According to scalar-relativistic r2SCAN, an isolated pair of neutral Co and Ni atoms (lowest electronic state found, the interaction energy over the bare nuclei's repulsion) (remark: not checked against measurements) has a screening function φ(0.6 Å) of 0.0333 and a screening function φ(0.7 Å) of 0.0216.
According to r2SCAN with half a core hole, an O atom (of a hydroxyl; neighbours In at 2.15 Å (which has 6 O), In at 2.19 Å (6 O), In at 2.37 Å (5 O); H at 0.971 Å; 0.97 Å from the defect) at interstitial H (charge +1; as a hydroxyl; nearest metals In at 2.6 Å, In at 2.6 Å, In at 2.7 Å, In at 2.8 Å and Zn at 3.5 Å) in amorphous indium gallium zinc oxide with an atomic ratio of In:Ga:Zn = 5:1:6 (1 eV broadening applied, energy calibrant: measured ZnO peak) (remark: such values missed their lab check; a learned potential made the glass; includes a lasting rearrangement of the glass) has an O K-edge onset energy (σ = 0.25 Mb) of 533.40 eV, a centre of gravity of the oxygen K-edge X-ray absorption spectrum over 528–548 eV of 540.01 eV, a X-ray absorption peak energy E_p (O K edge, 1st of 2 peaks) of 539.5 eV and an O K-edge absorption peak energy (2nd of 2 peaks) of 543.1 eV.
At the rev-vdW-DF2 level, H atom transfer from adsorbed SiH₄ to the Si-terminated (112) surface of tetragonal WSi₂, leaving SiH₃* (remark: not checked against measurements) shows a reaction energy for separately adsorbed reactants and products of -1.17 eV.
According to r2SCAN + Boltzmann transport, CsCl-type ScAl(110) roughened by a half-monolayer strip of its own atoms between two straight steps (steps spaced roughly 14.3 Å apart, supercell area A = 96 Å²) (remark: this method missed its lab check on pure metals; the bare face reconstructs in a wider cell) has a 1 − p, with p the Fuchs specularity parameter (0 for specular reflection) of 0.380, a surface-scattering contribution to the resistivity–thickness product per surface, thick-film limit, averaged over current directions of 14.34 μΩ cm nm, a Δρ·d per surface (thick-film limit, current along [001], parallel to the steps) of 4.47 μΩ cm nm and a single-surface contribution to Δρ·d in a thick film with [11̄0] current transverse to the steps of 23.73 μΩ cm nm.
According to optB88-vdW//rev-vdW-DF2, the elementary step MoONCl₃* + H* → MoONCl₂* + HCl* on β-Mo₂N(001) with mixed Mo/N termination (remark: this method puts whole depositions too far uphill) has a reaction energy for separately adsorbed reactants and products of 0.52 eV.
At the transition-state theory on optB88-vdW//r2SCAN+rVV10 level, the reaction O-H* + Ru(tmm)(CO)3 → O-Ru(CO)3(tmm·H)* (Ru(tmm)(CO)3 = tricarbonyl(trimethylenemethane)ruthenium) at a full inhibitor layer of acetic acid (bound by AcOH + OH* → C2H3O2* + H2O; 3.4 per nm²) on amorphous WO3 with 4.1 OH per nm² (a model of tungsten's native oxide) (1.46 nm² cell, gas at 10 Pa) (remark: not checked against measurements; an unconfirmed saddle; one patch of a glass that a learned potential made; with estimated vibrations) shows a log k (base 10, k in s⁻¹) for the surface reaction from the adsorbed state at 250 °C of 0.8.
At the r²SCAN level, an O vacancy (charge +1; the missing O was bonded to 2 In and 2 Zn; nearest metals In at 1.9 Å, In at 2.3 Å, Zn at 2.3 Å, Zn at 2.4 Å and Zn at 3.4 Å) in amorphous In-Ga-Zn oxide (In:Ga:Zn = 1:3:2) (remark: not checked against measurements; a learned potential made the glass; this form is never the stable one in HSE06) shows a root-mean-square width of the entire electron spin resonance spectrum arising from indium, gallium and hydrogen hyperfine interactions of 381.6 mT, a square root of the second central moment of the full EPR spectrum due to In, Ga and H hyperfine interactions without the nucleus contributing most of 53.5 mT and a normalized participation ratio of the spin density (~170-atom cell) of 0.051.
At the r²SCAN level, a substitutional zinc impurity at the gallium site paired with hydrogen in an interstitial position in wurtzite GaN (charge 0, C3v symmetry, local vibrational mode: the highest of 3, mainly a stretch of N-H) shows a ν_anh(0→1) of the uncoupled mode of 3387 cm-1, an anharmonic v = 0 → 2 transition wavenumber of 6667 cm-1, an anharmonic v = 0 → 1 transition wavenumber on deuteration (H → D) of 2487 cm-1, an anharmonic H/D frequency ratio of 1.362 and an anharmonic frequency shift relative to the harmonic value of -3.5 %.
According to r²SCAN, an O-O dimer formed by self-trapped holes (peroxide, defect charge +2) in an amorphous oxide with cation ratio In:Ga:Zn = 5:1:3 (Fermi level at the conduction band minimum, against the perfect film) (remark: a learned potential made the glass; not checked against measurements, and a related check on crystals missed) has a standard deviation over sites at the top of the valence band of the formation energy (charge +2) of 0.25 eV.
Measurements on TaNi3 (I4/mmm) find a = 3.627, c = 7.455 Å (diffraction). According to GGA-PBEsol, D022 TaNi₃ has a cell parameter a of 3.5893 Å and a c-axis lattice parameter of 7.3925 Å.
According to harmonic transition-state theory on rev-vdW-DF2, the dissociation of SiI* into I* and Si* on Si-terminated C54 TiSi₂(111) (remark: this method missed its lab check on barriers; the saddle is mainly another motion than the bond's breaking) has a log10 of the forward rate constant in s⁻¹ at 200 °C of 8.3, a log10 of the forward rate constant in s⁻¹ at 300 °C of 9.0 and a log10 of the forward rate constant in s⁻¹ at 400 °C of 9.5.
At the optB88-vdW//rev-vdW-DF2 level, the reaction TaBr3* → TaBr2* + Br* on N-terminated ε-TaN(10-11) (remark: this method puts whole depositions too far uphill) shows a reaction energy for separately adsorbed reactants and products of -0.37 eV.
According to RPBE-D3//r2SCAN+rVV10, H₂ adsorbate on NH₂/NH-terminated β-Si₃N₄(0001) (6.0 NH₂ nm⁻², 6.0 NH nm⁻²) (intact molecule, surface coverage 0.67 nm^-2) (remark: not checked against measurements) has an adsorption energy (negative if bound) of -0.08 eV.
At the r2SCAN+rVV10//rev-vdW-DF2 level, CH3CH(CH3)NCHCH adsorbed on Ni/Si-terminated NiSi(111) (remark: the same calculation in rev-vdW-DF2 missed its lab check) shows an E_form (ref. CH₄(g), NH₃(g), H₂(g)) of 3.20 eV.
At the r2SCAN + spin-orbit coupling + Boltzmann transport with a constant mean free path level, B19 AuCd (crystal structure from r2SCAN, cell edges b, a, c in order of increasing length) (remark: not checked against measurements) shows a transverse Lorentz-force magnetoresistance Δρ/ρ (mean over three axes, B × MFP = 100 T nm) of 1.5 %, a transverse Lorentz-force magnetoresistance Δρ/ρ (mean over three axes, B × MFP = 1000 T nm) of 33 %, a longitudinal orbital magnetoresistance Δρ/ρ at Bℓ = 100 T nm, averaged over three axes of 0.43 % and a longitudinal orbital magnetoresistance Δρ/ρ at Bℓ = 1000 T nm, averaged over three axes of 8.5 %.
According to r2SCAN+rVV10, a (0001) slab of Al₀.₆₇Sc₀.₃₃N in the wurtzite structure between the MoO₂ faces of shorted SrMoO₃(001) electrodes (8 cation planes thick, ordered alloy with zigzag chains of the rarer cation, cubic perovskite SrMoO3 strained to fit the film, single domain, polarity named as it started, at the interface that the polarization points away from) (remark: not checked against measurements; the film didn't stay uniform, so its phase and any polarization are only the starting ones; an electrode reconstructed; an interface reacted) has an interfacial Al–O contact density (Al in the film, O in the electrode) of 2.4 per nm², a shortest contact distance between film Al and electrode O atoms of 1.78 Å, a ⟨d⟩ of Al(film)–O(electrode) contacts of 1.78 Å, an interfacial N–Mo contact density (N in the film, Mo in the electrode) of 8.4 per nm², a shortest contact distance between film N and electrode Mo atoms of 1.81 Å and a ⟨d⟩ of N(film)–Mo(electrode) contacts of 2.02 Å.
According to optB88-vdW//rev-vdW-DF2, Ni(Me-amd)2 adsorbed on Al/Ni-terminated NiAl(110) (Me-amd: N,N'-dimethylacetamidinate) (remark: the same calculation in rev-vdW-DF2 missed its lab check) has an adsorption energy E_ads (negative = bound) of -3.51 eV and a formation energy (reference phases: Ni(s), CH₄(g), NH₃(g), H₂(g)) of 6.70 eV.
According to ωB97M-V//ωB97X-D3(BJ), gaseous TiCl2(OH) (name: dichloro(hydroxo)titanium) (remark: not checked against measurements) has a vertical ionization potential of 8.97 eV, an adiabatic ionisation potential (AIP) of 8.68 eV and a vertical electron affinity of 0.98 eV.
According to r²SCAN, an O atom (bonded to 4 In; 3.02 Å from the defect) at interstitial H (charge -1; as a hydroxyl; nearest metals In at 2.4 Å, In at 2.5 Å, In at 2.5 Å, In at 2.6 Å and In at 3.1 Å) in amorphous indium gallium zinc oxide with an atomic ratio of In:Ga:Zn = 10:1:1 (remark: such values missed their lab check; a learned potential made the glass; it may ionize in a larger cell; metals trap two of the electrons, and in HSE06 such forms are almost never as stable as charge +1; includes a lasting rearrangement of the glass) has an oxygen-17 quadrupolar coupling C_Q of -1.69 MHz and an asymmetry η_Q of the quadrupole coupling tensor of 0.64.
At the PBEsol (partly with r2SCAN force constants) + T-matrix and Boltzmann transport level, Pt on Si's site in 4H-SiC (space group P63mc) (4H polytype, hexagonal (h) Si site, charge -1, 3 unpaired electrons, no free-carrier scattering, averaged over directions) (remark: the same calculation in r2SCAN missed its lab check on dopants that give free carriers; the defect's scattering is probably a little low; leaves out scattering by the defect's spin or reorientation; from a small supercell, whose images affect the defect strongly) shows a defect concentration for a 10% reduction in lattice thermal conductivity at 300 K of 1.6e+18 per cm³ and a defect concentration for a 50% reduction in lattice thermal conductivity at 300 K of 3.1e+19 per cm³.
At the r2SCAN with semicore states level, an O atom (bonded to 2 In and 2 Zn at 2.02 to 2.17 Å) in amorphous In-Zn-O with In:Zn = 1:1 (melt-quench model no. 1, without defects) (remark: such values missed their lab check; a learned potential made the glass) shows an oxygen-17 quadrupolar coupling C_Q of -2.60 MHz.
According to rev-vdW-DF2, the band of the symmetric Si-H stretch of SiH2 bonded to two Si (one mode per cell) at the reacting site after the step Si2H6(g) → Si2H5* + H* (at the two atoms of one dimer (bare Si and bare Si)) on (2×1) Si(001) with H termination everywhere else (in-plane cell area of 2.4 nm²) (remark: the product may have lower forms) has a harmonic wavenumber of 2097 cm-1.
According to LAK on r2SCAN geometries, an O atom (bonded to 3 In and 1 Ga; 3.70 Å from the defect) at an O vacancy (charge 0; the missing O was bonded to 3 In and 1 Zn; nearest metals Zn at 1.8 Å, In at 1.9 Å, In at 2.1 Å, In at 2.2 Å and In at 3.6 Å) in amorphous indium gallium zinc oxide with an atomic ratio of In:Ga:Zn = 2:1:1 (remark: such values missed their lab check; a learned potential made the glass; includes a lasting rearrangement of the glass) has an oxygen-17 quadrupolar coupling C_Q of -1.51 MHz.
According to transition-state theory with Eckart tunneling on ωB97M-V//ωB97X-D3(BJ), the gas-phase ligand exchange Ti(N(CH3)2)4 + SiH2Cl2 → Ti(N(CH3)2)3Cl + SiH2ClN(CH3)2 (remark: not checked against measurements; overstated, as the saddle lies below the reactants) has a log10 per-collision reaction probability (HPL, 100 °C) of -7.9, a log10 per-collision reaction probability (HPL, 200 °C) of -7.8, a log10 per-collision reaction probability (HPL, 300 °C) of -7.7 and a log10 per-collision reaction probability (HPL, 400 °C) of -7.6.